r²SCAN+rVV10 run on Y2Ni2Ga (Immm), +1.5% (001) biaxial strain finished: N(E) within ~0.2 eV of E_F = 0.615 states/eV per atom, strain energy per atom = 4.035 meV atom⁻¹, direction-averaged in-plane stress σ_ip (positive for tension) = 2.312 GPa
HSE06+D3 run on SO2 (P212121), sheared by +1.5% between the [001] and [010] axes finished: frequency of the lowest Γ-point optical mode (negative values denote imaginary frequencies) = 48.36 cm^-1
HSE run on Pd2CuSn (Fmmm) finished: calculated band gap E_g = 0.00 eV
SevenNet-0 (machine-learned potential) run on Sc4ZrN4 (I4/m) finished: G_Hill = 86.10 GPa, aggregate Young's modulus Y (VRH) = 222.7 GPa, second-order elastic constant C11 = 297.9 GPa, second-order elastic constant C12 = 107.7 GPa, second-order elastic constant C13 = 122.9 GPa, second-order elastic constant C33 = 314.1 GPa
SCAN+rVV10 run on Hg4ZnSTe4 (Cm) (remark: doubtful: it includes the strain energy of another functional's geometry) finished: ΔH_f = -0.21 eV atom⁻¹
r²SCAN run on RbK3S2 (P-4m2) finished: ΔH_f = -1.25 eV atom⁻¹
AM05 run on TaV3CN (Imm2), in the TaMo3CN lattice finished: N(E) within ~0.2 eV of E_F = 0.985 states/eV per atom
r²SCAN+D3(BJ) run on CdHgVO4 (Cm) finished: net spin moment = 0.14 μ_B/atom
PET-OMAD-S (machine-learned potential) run on MgSO4 (Cmcm) finished: average volume per atom = 11.1 Å3/atom [measured: volume = 11.03 Å³/atom (300 K, diffraction)]
r²SCAN run on HfZrN2O (I4mm), under 6 GPa (remark: doubtful) finished: orientation-averaged phonon thermal conductivity at 300 K = 14.49 W m-1 K-1, κ_lat ⊥ c at 300 K = 18.31 W m-1 K-1, average lattice thermal conductivity of the isotopically pure crystal at 300 K = 14.55 W m-1 K-1
GGA-PBEsol run on HfZrO4 (P21/m) finished: G_Hill = 79.53 GPa, aggregate Young's modulus Y (VRH) = 206.6 GPa, isotropic Poisson ratio (VRH) = 0.299, polycrystalline longitudinal sound velocity = 5.875 km s⁻¹, transverse elastic wave velocity in the polycrystal = 3.146 km s⁻¹
r²SCAN run on Al6PAs2Sb3 (P3m1), +1.5% biaxial strain in the (0001) plane finished: strain energy per atom = 5.144 meV atom⁻¹, direction-averaged in-plane stress σ_ip (positive for tension) = 2.097 GPa